First-principles data

Within HSE06 with spin-orbit coupling, Cd₃P₂ (tricadmium diphosphide) (R3̄, no. 148) is found to have a calculated E_gap of 0.38 eV. When Cd3P2 (tetragonal, P42/nmc) is measured, the band gap is 0.55 eV (low (cryogenic) temperature). Within r²SCAN, Al1 Fe2 Mn1 (Amm2, no. 38) is found to have a calculated E_gap of 0.00 eV. Within r2SCAN+rVV10, SnSiP2 (P212121) is found to have a calculated E_gap of 0.00 eV. Within r²SCAN, O6 Ru1 Ti2 (Pbcn, no. 60) is found to have a calculated E_gap of 0.43 eV. Within r²SCAN, NiBe3P2 (Pn-3m) is found to have a calculated E_gap of 0.00 eV. Within r²SCAN, IrAg (P2/m) is found to have a calculated E_gap of 0.00 eV. zeta-V2O5 (C2/m) was studied in HSE, where its calculated E_gap equals 2.85 eV. Measurements on V2O5 (phase not stated) find an optical gap of 2.2 eV (undoped). Fe6 Ni3 O15 Te1 (R3, no. 146) was studied in r2SCAN+U, where its calculated E_gap equals 2.08 eV. O6 Sc1 V3 (P1, no. 1) was studied in r2SCAN+U, where its calculated E_gap equals 1.17 eV. Ge2 S6 Si1 (C2/c, no. 15) was studied in r2SCAN+rVV10, where its calculated E_gap equals 2.51 eV. Cd1 Te2 Zn1 (I4̄2d, no. 122) was studied in r2SCAN+rVV10, where its calculated E_gap equals 1.45 eV. Within r²SCAN, Fe1 Ga2 N3 (Cmc2₁, no. 36) is found to have a calculated E_gap of 1.73 eV. Ni3 Sn1 (I4/mmm, no. 139) was studied in r²SCAN, where its calculated E_gap equals 0.00 eV. In experiments on Ni3 Sn1 (P63/mmc), the band gap is 0 eV (metallic, no gap). Ni1 W3 (P2₁/m, no. 11) was studied in r²SCAN, where its calculated E_gap equals 0.00 eV. Within r²SCAN, SrCO₃ (strontium carbonate) (Cmcm, no. 63) is found to have a calculated E_gap of 4.29 eV. Within r2SCAN+rVV10, Ce1 Co1 N1 P1 (P4/nmm, no. 129) is found to have a calculated E_gap of 0.00 eV. Au1 Ba2 F3 Mn1 Te2 (Cm, no. 8) was studied in r2SCAN+rVV10, where its calculated E_gap equals 0.00 eV. Within r2SCAN+U, Cd1 Fe4 O12 V2 (P6₃/mmc, no. 194) is found to have a calculated E_gap of 2.04 eV. Br8 Pm1 Ta1 (P4/mmm, no. 123) was studied in r2SCAN+rVV10 (remark: 4f levels left out), where its calculated E_gap equals 0.88 eV. Ge2 O5 Pd3 (C2/m, no. 12) was studied in r²SCAN, where its calculated E_gap equals 0.00 eV. Within r2SCAN+rVV10, La4BiSbO10 (P21) (no spin) is found to have a calculated E_gap of 3.53 eV. Fe(SCN)₂ (ferrous thiocyanate) (C2/m, no. 12) was studied in HSE, where its calculated E_gap equals 3.26 eV. Co4 Pt3 Rh1 (R3̄m, no. 166) was studied in r²SCAN, where its calculated E_gap equals 0.00 eV. Within HSE, La6Gd2O11 (P63mc) is found to have a calculated E_gap of 1.20 eV. Within G0W0 with spin-orbit coupling, K3 Sb1 Se1 Te3 (R3m, no. 160) is found to have a calculated E_gap of 1.75 eV. Within r2SCAN+rVV10, TiP3N6 (P21/c) is found to have a calculated E_gap of 0.25 eV. BeCN2 (I-42d) was studied in HSE, where its calculated E_gap equals 5.77 eV. ZnGe₂(NH₃)₂(CH₃)₂SeS₃ (P1, no. 1) was studied in HSE, where its calculated E_gap equals 3.15 eV. ZnGa(CN2)N (P-421m) was studied in HSE06+D3, where its calculated E_gap equals 3.35 eV. Within HSE, Hf3 O8 V2 (P2/c, no. 13) is found to have a calculated E_gap of 2.75 eV. Within r²SCAN, Au1 B1 Ge2 O6 (C2/c, no. 15) is found to have a calculated E_gap of 1.97 eV. Within HSE, Sc2Be3C3 (P63/mmc) is found to have a calculated E_gap of 0.52 eV.